Computed values

HSE06 gives Sc3SnP2 (space group P63/mmc) an elastic constant C33 of 164.6 GPa, an elastic constant C44 of 68.22 GPa, a Poisson's ratio (Hill average) of 0.228, a longitudinal speed of sound in a polycrystal of 6.269 km/s, a transverse speed of sound in a polycrystal of 3.721 km/s and an elastic Debye temperature of 447.1 K. GGA-PBEsol gives CoAu5In2Bi2 (space group P3m1) (under 1 GPa) a volume of 21.0 Å³/atom. GGA-PBEsol predicts that ScPdGa (space group P63/mmc) has a calculated band gap of 0.00 eV. HSE06 gives Rh4CuNiAl6 (space group C2/m) a density of states within about 0.4 eV of the Fermi level of 0.251 states/eV per atom, a shear modulus (Hill average) of 87.42 GPa, a Young's modulus (Hill average) of 227.0 GPa, a Poisson's ratio (Hill average) of 0.298, a longitudinal speed of sound in a polycrystal of 6.401 km/s and a transverse speed of sound in a polycrystal of 3.433 km/s. PET-OMAD-S (machine-learned potential) predicts that Zr2Nb4Mo2Si3Ge (space group C2) has a volume of 16.4 Å³/atom. SOGGA gives Fe3As (space group Pm-3m) a net moment of 1.53 μB/atom. HISS gives 3R-Ta2CS2 (+1% (0001) biaxial strain) a density of states within about 0.2 eV of the Fermi level of 0.222 states/eV per atom. PET-OMat-S (machine-learned potential) predicts that Ru2Co2Ni (space group I4mm) has a lowest optical phonon at the zone centre (negative if imaginary) of 111.8 cm⁻¹. r²SCAN gives double perovskite Sr2YTaO6 (under 12 GPa) a mean electron mass of 0.77 m_e. HSE06 predicts that Bi-IV (ε_[010] = -2%, uniaxial) has a volume of 31.3 Å³/atom. In experiments on unstrained Bi (R-3m), the volume is 35.07 Å³/atom (78 K, diffraction). r²SCAN gives TiPdPt6 (space group C2/m) a volume of 15.2 Å³/atom. r²SCAN predicts that Cd5Se4Te (space group I4/mmm) (remark: doubtful) has a refractive index at 193 nm of 1.315. HSE06 predicts that KNaBeGeCl6 (space group R3) has a calculated band gap of 5.34 eV. PET-OMat-S (machine-learned potential) gives Ti3TaCoAl5 (space group P4mm) an energy of formation of -0.41 eV/atom. RS-DDH predicts that K2BiSbO4 (space group C2) has a calculated band gap of 3.51 eV. GGA-PBEsol gives Na3VTe4 (space group P-43m) a bulk modulus of 6 GPa. r²SCAN gives MgZrCu (space group P4/nmm) an energy of formation of -0.11 eV/atom. HSE06 predicts that MgCd2Sn2O5 (space group Cm) (remark: doubtful: it includes the strain energy of another functional's geometry) has an energy of formation of -1.34 eV/atom. LAK predicts that MnSeSN3Cl2 (space group P-1) has a net moment of 0.25 μB/atom. PBEsol+SOC predicts that GdAgIn (space group P-62m) has a density of states within about 0.2 eV of the Fermi level of 0.698 states/eV per atom, a largest spin moment on one atom of 6.765 μB and a largest orbital moment on one atom, in size of 0.086 μB. r²SCAN predicts that W5MoN6 (space group P3m1) (-1% biaxial strain in the (0001) plane) has a lattice constant a of 2.877 Å, a lattice constant c of 19.31 Å, a density of 13.19 g/cm³, a mean distance to the nearest neighbour of 1.994 Å, a shortest distance from N to its first shell of neighbours of 1.977 Å and a longest distance from N to its first shell of neighbours of 2.070 Å. GGA-PBEsol gives Ru3Ni2Cu (space group P4mm) a volume of 12.2 Å³/atom. r²SCAN+rVV10 gives BiS2 (space group C2/m) (ε_[001] = +1.6%, uniaxial) a mean electron mass of 0.45 m_e. EAM (force field) predicts that NiAg8 (space group I4/mmm) (remark: without LO-TO splitting) has a top optical phonon of 165 cm-1.